Computed values

1. barium iron tantalate (Ba2FeTaO6) (space group P4/mmm, no. 123): PBE+U net magnetic moment 0.5 μB per atom
2. inverse Heusler Mn2CoSb: DFT-LDA net magnetic moment 1.0 μB per atom [observed: saturation moment per atom 0.98 μB (polycrystal, 5 K, SQUID)]
3. CoZnTe2 (space group P-4m2, no. 115), +3% biaxial strain in the (001) plane: B3LYP net magnetic moment 0.0 μB per atom
4. Ta2ZrTiO8 (space group Pmm2, no. 25): SCAN net magnetic moment 0.1 μB per atom
5. AgCrF3 (space group I4/mcm), spins ferromagnetic: DFT (PBEsol) net magnetic moment 0.8 μB per atom
6. AuAlCr4S8 (space group F-43m, no. 216), spins ferromagnetic: DFT (PBE) net magnetic moment 0.9 μB per atom
7. NiCoF2Cl2 (space group Cmmm): rSCAN net magnetic moment 0.2 μB per atom
8. BaMn3Co4O12 (space group Im-3, no. 204): r2SCAN meta-GGA net magnetic moment 0.9 μB per atom